Task: estimate the HSE06@PBE result for calcite-type CdCO3 (-3.6% biaxial strain in the (10-10) plane).
Answer: calculated band gap 4.46 eV

Task: estimate the r2SCANh result for benitoite (TiBaSi3O9).
Answer: calculated band gap 4.66 eV

Task: estimate the HSE06@PBE result for Al2SbPO8 (space group P222) (on the lattice of Al2BiPO8).
Answer: calculated band gap 4.30 eV

Q: What does HSE06@PBE give for In2TeSe (space group Cm)?
A: The calculated band gap is 0.69 eV.

Task: estimate the PBE+D3 result for Ga6InAlP2As6 (space group Cm).
Answer: calculated band gap 0.71 eV

When SnSSe (alloy, P-3m1) is measured, the band gap is 1.59 eV (nanostructure, diffuse reflectance).
Q: What does HSE give for SnSSe (space group P-3m1) (on the lattice of MoSSe)?
A: The calculated band gap is 0.00 eV.

Q: What does PBE0 give for Zr2TiGeO8 (space group Cm) (+1% biaxial strain in the (100) plane)?
A: The calculated band gap is 5.43 eV.

Q: What does GGA-PBEsol give for SnSi6C7 (space group R3m) (+3% biaxial strain in the (0001) plane, other dimensions held)?
A: The calculated band gap is 0.87 eV.

Task: estimate the HSE06@PBE result for MgLaYO4 (space group I4mm).
Answer: calculated band gap 4.52 eV

Measurements on unstrained TaLiO3 (R3c) find a band gap of 4.7 eV.
Q: What does HSE06@PBE give for ilmenite-type TaLiO3 (+5.4% shear strain between [11-20] and [0001])?
A: The calculated band gap is 6.24 eV.

Task: estimate the SCAN result for Cr2OSCl2 (space group Pmm2).
Answer: calculated band gap 1.43 eV

Q: What does GGA-PBE give for Ga2Sc2Li (space group P4/mbm) (+2.4% biaxial strain in the (100) plane)?
A: The calculated band gap is 0.00 eV.

Task: estimate the WC result for Zr2CN (space group R-3m).
Answer: calculated band gap 0.00 eV

In the lab, HfO2 (monoclinic, P21/c) shows a band gap of 6.0 eV (approximate).
Task: estimate the HSE06@PBE result for cubic HfO2 (space group Fm-3m).
Answer: calculated band gap 5.57 eV

In the lab, Al2GaN3 (alloy, P63mc) shows a band gap of 4.87 eV (film, optical transmittance and reflectance).
Task: estimate the PBE0@PBE result for Al2GaN3 (space group C222).
Answer: calculated band gap 5.22 eV

Q: What does GGA-PBEsol give for an isolated sheet of ZrPtSSe3 (+0.75% biaxial strain in its plane)?
A: The calculated band gap is 0.64 eV.

Task: estimate the GGA-PBE result for TaNbSe5 (space group Cmcm) (at 1 GPa).
Answer: calculated band gap 0.00 eV

Task: estimate the GGA-PBEsol result for AuPtFe6 (space group P4/mmm).
Answer: calculated band gap 0.00 eV

Task: estimate the WC result for Ti7HfSi8 (space group Pm) (+1% uniaxial strain along [010]).
Answer: calculated band gap 0.00 eV

Task: estimate the GGA-PBE result for an isolated sheet of ZrHfSeS3O2 (+1% biaxial strain in its plane).
Answer: calculated band gap 1.40 eV

Q: What does PBE0@PBE give for an isolated sheet of GaInS2 (+0.5% uniaxial strain along a shortest lattice vector)?
A: The calculated band gap is 3.34 eV.

Q: What does r²SCAN give for CdPb4Se3Te2 (space group Cm)?
A: The calculated band gap is 0.90 eV.

Q: What does r²SCAN give for Sn2In2O7 (space group Fd-3m)?
A: The calculated band gap is 1.08 eV.

Q: What does HSE06@PBE give for HfSSe (space group P63mc)?
A: The calculated band gap is 1.35 eV.